Ag$_3$In$_2$ in P$\bar{3}$m1, no. 164 / WC / energy of formation: -0.03 eV per atom
FeNi$_2$ in P$\bar{3}$m1, no. 164 / WC / energy of formation: -0.02 eV per atom
Sc2ZrNiCu2Ga3 in Ima2 / SevenNet-0 (machine-learned potential) / energy of formation: -0.57 eV per atom
Ni4AuIn in C2/m / r²SCAN / energy of formation: 0.02 eV per atom
As$_2$Se$_3$ in P$\bar{3}$m1, no. 164 / r²SCAN (remark: doubtful: it includes the strain energy of another functional's geometry) / energy of formation: -0.08 eV per atom [measured: As2Se3 (P21/c): formation enthalpy -85.9 kJ/mol (at 298 K, by fluorine combustion calorimetry)]
NbRh$_2$Co in Ama2, no. 40 / r²SCAN / energy of formation: -0.35 eV per atom
AuAlSe2 in I-42d / AM05 / energy of formation: -0.35 eV per atom
NbPtSe2Te2 in P-3m1 / HSE (remark: doubtful: it includes the strain energy of another functional's geometry) / energy of formation: -0.50 eV per atom
Ti2ReS3Se3 in Cm / HSE (remark: doubtful: it includes the strain energy of another functional's geometry) / energy of formation: -0.99 eV per atom
TiMnIrRu in P4$_2$/mmc, no. 131 / optB86b-vdW (remark: doubtful: it includes the strain energy of another functional's geometry) / energy of formation: -0.47 eV per atom
MoAu4 in I4/mmm / PET-MAD-S 1.6 (machine-learned potential) / energy of formation: 0.13 eV per atom
Fe$_6$Co$_3$PdNi$_2$ in P4/mmm, no. 123 / HSE (remark: doubtful: it includes the strain energy of another functional's geometry) / energy of formation: -0.21 eV per atom